Calculations on NaAgFeBr4 (P2/m) with PBEsol+SOC yield a magnetic moment per atom of 0.57 μB per atom.

Calculations on Ta2Mn3Si (R-3m) with OFR2 yield a magnetic moment per atom of 0.51 μB per atom.

Calculations on EuCuCoP2 (I-4m2) with DFT (PBEsol) yield a magnetic moment per atom of 1.29 μB per atom.

Calculations on V4Se3S5 (Cm) with HISS yield a magnetic moment per atom of 0.37 μB per atom.

With PBEsol+U, we obtain for stannite CuMn2InSe4 a magnetic moment per atom of 0.00 μB per atom.

With vdW-DF2, we obtain for FePtO3 (R-3) (remark: not the ground state) a magnetic moment per atom of 0.00 μB per atom.

With HSE06 hybrid DFT, we obtain for Nb2VAu9 (P-3m1) a magnetic moment per atom of 0.78 μB per atom.

With DFT-LDA, we obtain for Heusler Co2MnSb (Fm-3m) (at 3 GPa) a magnetic moment per atom of 1.35 μB per atom.

With DFT-LDA, we obtain for Co4Rh (I4/m) (+1% (001) biaxial strain) a magnetic moment per atom of 1.47 μB per atom.

Calculations on TaMoCo4 (F-43m) (in the HfMoCo4 lattice) with PBEsol+SOC yield a magnetic moment per atom of 0.24 μB per atom.

Calculations on CaEu3Sn8 (P-3m1) with DFT (PBEsol) yield a magnetic moment per atom of 1.75 μB per atom.

With DFT-LDA, we obtain for WMn2Pt (P4/mmm) (uniaxial strain ε = +0.8% along [110]) a magnetic moment per atom of 0.36 μB per atom.

With PBEsol+U, we obtain for cubic MnZrF6 (-1% (001) biaxial strain) a magnetic moment per atom of 0.62 μB per atom.

With HISS, we obtain for B2 MnPd (Pm-3m) (-1% (110) biaxial strain) (remark: not the ground state) a magnetic moment per atom of 2.42 μB per atom.

With v2-sregTM, we obtain for FeIr5 (Cmmm) (uniaxial strain ε = +1.2% along [100]) a magnetic moment per atom of 0.00 μB per atom.

Calculations on CoPt3O6 (Cmmm) (at 2 gigapascals) with r²SCANh (remark: not the ground state) yield a magnetic moment per atom of 0.30 μB per atom.

With DFT-LDA, we obtain for Fr2CsCuF6 (Fm-3m) a magnetic moment per atom of 0.20 μB per atom.

Calculations on NaFeSe2 (I-4m2) with LDA+SOC (remark: not the ground state) yield a magnetic moment per atom of 0.11 μB per atom.

Calculations on Ni5Ge (Cmmm) with rev-vdW-DF2 yield a magnetic moment per atom of 0.11 μB per atom.

When unstrained Fe2NiGa (inverse Heusler, Hg2CuTi type, F-43m) is measured, the saturation moment per atom is 1.222 μB (SQUID magnetometry). Calculations on inverse Heusler Fe2NiGa (in the Fe2NiSi lattice) with optB88-vdW yield a magnetic moment per atom of 1.17 μB per atom.

Experimentally, Rh2CoSb (I4/mmm) has a saturation moment per atom of 0.65 μB (tetragonal D0_22 Heusler, single crystal, 2 K, magnetometry). With HSE06 hybrid DFT, we obtain for Rh2CoSb (I4/mmm) a magnetic moment per atom of 0.63 μB per atom.

With DFT (PBEsol), we obtain for CaMnSi2O6 (R-3) (uniaxial strain ε = -3% along [11-20]) a magnetic moment per atom of 0.50 μB per atom.

Calculations on α-Sr2VO4 (I4/mmm) (+2.4% biaxial strain in the (100) plane, other dimensions held) with AM05 yield a magnetic moment per atom of 0.12 μB per atom.

Calculations on Rh2Ni3 (I4/mmm) with PBEsol+SOC yield a magnetic moment per atom of 0.62 μB per atom.

Calculations on NbPd2Cu (P4/mmm) with HSE06 hybrid DFT yield a magnetic moment per atom of 0.53 μB per atom.

Calculations on Mo3S4Se2 (P3m1) (on the lattice of Zr3S4Se2) with HISS yield a magnetic moment per atom of 0.67 μB per atom.

Calculations on CePt5 (P6/mmm) with PBEsol+SOC yield a magnetic moment per atom of 0.04 μB per atom.

Calculations on TiVCo2P2 (P-4m2) with r²SCAN+SOC yield a magnetic moment per atom of 0.17 μB per atom.

With rev-vdW-DF2, we obtain for Fe2Bi2O7 (C2/m) a magnetic moment per atom of 0.55 μB per atom.

Measurements on Ni0.75Pd0.25 (alloy, Fm-3m) find a saturation moment per atom of 0.59 μB. Calculations on Ni3Pd (I4/mmm) with BLYP yield a magnetic moment per atom of 0.58 μB per atom.

With r2SCAN meta-GGA, we obtain for Mg2CoZn2Cd (C2/m) a magnetic moment per atom of 0.22 μB per atom.

Calculations on ScNb2Mn3 (P4/mmm) (at 2 GPa) with r²SCAN+SOC (remark: doubtful: the cells may be in different spin or electronic states, so their differences needn't come from the stated change) yield a magnetic moment per atom of 0.33 μB per atom.